Computed values

Formula  Space group  Functional  Remark  Formation energy per atom [eV atom⁻¹]  experiment
C2GeW  P3m1, #156  PET-OMAD-S (machine-learned potential)  -  0.63  -
AlCu  P-6m2  PET-MAD-S 1.6 (machine-learned potential)  -  -0.13  AlCu (C2/m): formation enthalpy = -9.8 kcal/mol (298 K)
AgInTe2  I-42d  optB88-vdW  -  -0.24  formation enthalpy = -115 kJ/mol, or -0.298 eV per atom (at 298 K, by electromotive force measurements)
C2NbSi  P-4m2, #115  optB88-vdW  doubtful: it includes the strain energy of another functional's geometry  0.02  -
CuMo2Pt  P4mm, #99  DFT-PBE  doubtful: it includes the strain energy of another functional's geometry  0.03  -
niobium indium carbide MAX phase  -  PET-OMat-S (machine-learned potential)  -  -0.45  -
FeB-type titanium monosilicide  Pnma, #62  DFT-r2SCAN  -  -0.80  formation enthalpy = -39.2 kcal/mol (orthorhombic)
HfN4TaZr2  P-6m2, #187  PW91  -  -1.58  -